When LuH2Br (R-3m) is calculated with rVV10, the formation energy per atom is -1.15 eV atom⁻¹.
When V3Cr4W5 (Imm2) is calculated with r2SCAN+rVV10, the mean density of states in a window of roughly ±0.4 eV centred on E_F is 0.540 states/eV per atom and the VW3–VCr3 mixing energy (Fm-3m endmembers as reference) is 46.90 meV/atom.
We ran DFT (PBEsol) on CoPt5Ni2 (I4/mmm) and found that its volume is 13.5 Å^3/atom.
When CuC2N3 (Cmcm) is calculated with DFT (LDA) (remark: doubtful: it relaxed to a cell whose proportions differ from the given one's by over 8%), the volume is 12.0 Å^3/atom.
We ran hybrid DFT (HSE06) on MoBr3 (R-3c) (remark: not the ground state) and found that its volume is 27.2 Å^3/atom. In experiments on MoBr3 (Pmmn), the volume is 28.70 Å³/atom (298 K, diffraction).
When ScNi2In (Fm-3m) is calculated with PET-OMat-S (machine-learned potential), the volume is 15.4 Å^3/atom.
We ran DFT (PBEsol) on Mo6SiAs (Pm-3) and found that its K_0 is 262 GPa.
When MgSnTeO6 (P312) is calculated with PBEsol+D3(BJ)+U, the average ε_∞ is 3.715, the direction-averaged n(0) is 1.927 and the birefringence Δn (n_e − n_o) is -0.177.
When Ba2GaSi (Amm2) is calculated with SevenNet-0 (machine-learned potential), the formation energy per atom is -0.49 eV atom⁻¹.
We ran DFT (PBEsol) on B20 NiSi (P2_13) (+1.2% [111] uniaxial strain) and found that its mean density of states in a window of roughly ±0.2 eV centred on E_F is 0.335 states/eV per atom, its elastic strain energy is 1.041 meV/atom and its uniaxial stress (tension positive) is 2.340 GPa.
We ran PET-OMat-S (machine-learned potential) on Zn2PBr (I-42d) and found that its frequency of the lowest Γ-point optical mode (negative values denote imaginary frequencies) is 31.62 cm⁻¹.
We ran PET-OMat-S (machine-learned potential) on V2MoCr (F-43m) (remark: without LO-TO splitting) and found that its maximum zone-center phonon frequency (no LO-TO splitting) is 300 cm⁻¹.